{"compound": "2H-SiGe", "method": "r²SCAN", "remark": "doubtful: it includes the strain energy of another functional's geometry", "energy difference ΔE with respect to the Pm phase [meV/atom]": 16.29}
{"compound": "monoclinic Zr2TiPdSi4", "space_group": "Pm", "system": "+4.5% [001] uniaxial strain", "method": "MACE-MPA-0 (machine-learned potential)", "strain energy Es [meV/atom]": 8.973, "axial stress under uniaxial loading (tensile positive) [GPa]": 3.916}
{"compound": "Sc2InGaO6", "space_group": "P-3m1", "method": "GGA-PBE", "low-frequency dielectric constant": 30.3}
{"compound": "TiSSe", "system": "2D slab", "method": "HSEsol", "remark": "doubtful", "E_vac − E_VBM [eV]": 6.76}
{"compound": "fluorite-type NiSi2", "system": "+2% (001) biaxial strain", "method": "PET-MAD-S 1.6 (machine-learned potential)", "mean atomic volume [Å^3/atom]": 13.2, "measured": "unstrained NiSi2 (Fm-3m): volume 13.17 Å³/atom (diffraction)"}
{"compound": "monoclinic Zr3MoSi4", "space_group": "Pm", "method": "r²SCAN", "remark": "doubtful: it includes the strain energy of another functional's geometry", "formation energy per atom [eV/atom]": -0.74}
{"compound": "hexagonal CuRhAs", "space_group": "P-62m", "method": "PET-OMat-S (machine-learned potential)", "remark": "without LO-TO splitting", "ω_max(Γ) [cm⁻¹]": 246}
{"compound": "hexagonal SrPtAs", "space_group": "P6_3/mmc", "system": "-1.2% [1-100] uniaxial strain", "method": "GGA-PBE", "average transverse strain [%]": 0.451}